DFT results

compound; space group; system; functional; remark; result; experiment
InAl3P3As; Pmm2; (001) biaxial strain, ε = -0.75%; TM; -; calculated smallest valence-to-conduction band gap at the same k-point 1.531 eV; -
Hf2ZrVN4; P3m1; -; r2SCAN; -; "basal-plane resistivity due to electron-phonon scattering at room temperature 128.2 μΩ-cm; phonon-limited resistivity along the c axis at room temperature 57.45 μΩ-cm; electron-phonon coupling strength λ 0.817; electronic MFP λ_e (T = 300 K) 2.035 nm"; -
In3AlN2P2; Cm; -; optB88-vdW; doubtful: it includes the strain energy of another functional's geometry; E_form -0.2 eV atom⁻¹; -
In2Ga2TiN5; R3m; -; PBEsol; -; "density of states N(E) averaged over approximately E_F ± 0.2 eV 0.261 states/eV per atom; electron spin polarization in an energy window around E_F -3.24 %; largest on-site spin moment 0.312 μ_B"; -
HfTa3Si2; Fmm2; -; r2SCAN+SOC; -; density of states N(E) averaged over approximately E_F ± 0.4 eV 0.503 states/eV per atom; -
BaInGa3; I-4m2; (001) biaxial strain, ε = +2%; PET-MAD-S 1.6 (machine-learned potential); -; lowest zone-center optical phonon frequency (negative if imaginary) 61.61 cm^-1; -
Ga2AlB2N5; R3m; -; r2SCAN; -; electron band mass 0.42 m_e; -
CsLi2BiBr6; R-3; (10-10) biaxial strain, ε = -0.5%; r2SCAN; -; "lattice constant c 26.17 Å; density 3.740 g/cc; avg. NN distance r_NN 2.838 Å; minimum first-shell coordination distance d_min of Br 2.730 Å; maximum distance from Br to its first-shell neighbors 2.869 Å; perpendicular strain ε_⊥ along the (10-10) normal 0.284 %"; -
CsKIn2Cl6; R3; -; MACE-MPA-0 (machine-learned potential); -; "C44 7.70 GPa; largest normal-mode wavenumber at the simulation cell's Brillouin-zone center 260.0 cm^-1; Poisson's ratio from the Hill-averaged bulk and shear moduli 0.335; longitudinal sound speed in the polycrystalline material 2.840 km s⁻¹; transverse sound velocity v_t of the polycrystalline aggregate 1.415 km s⁻¹; Debye characteristic temperature from elastic data 146.1 K"; -
BaCaBeSb2; Cmc2_1; under 1 GPa pressure; HSE06; -; calculated smallest valence-to-conduction band gap at the same k-point 0.782 eV; -
Sr2CaAl; P4mm; -; MACE-MPA-0 (machine-learned potential); -; B_0 21 GPa; -
zirconium monosilicide; Fm-3m; -; r2SCAN; -; cell volume per atom 20 Å^3/atom; ZrSi (Cmcm): volume = 17.49 Å³/atom (diffraction)
PbAgO2; P4/mmm; -; MACE-MPA-0 (machine-learned potential); -; "C44 13.79 GPa; Poisson's ratio from the Hill-averaged bulk and shear moduli 0.318; longitudinal sound speed in the polycrystalline material 3.638 km s⁻¹; transverse sound velocity v_t of the polycrystalline aggregate 1.880 km s⁻¹; Debye characteristic temperature from elastic data 249.7 K"; -
B33 ZrNi; -; -; PBEsol; -; "unit-cell parameter a 3.259 Å; length of lattice vector b 9.867 Å; lattice constant c 4.020 Å; density 7.704 g/cc; avg. NN distance r_NN 2.618 Å"; a = 3.262, b = 9.972, c = 4.103 Å (orthorhombic Cmcm, 300 K, powder XRD, on the paper's own axes)
Nb3Mo4Cu; I4/mmm; -; HSE12; without LO-TO splitting; highest phonon wavenumber at q = 0 (without LO–TO splitting) 260 cm^-1; -
In5GaAl2O12; P1; -; MACE-MPA-0 (machine-learned potential); -; "transverse sound velocity v_t of the polycrystalline aggregate 3.323 km s⁻¹; Debye characteristic temperature from elastic data 485.0 K"; -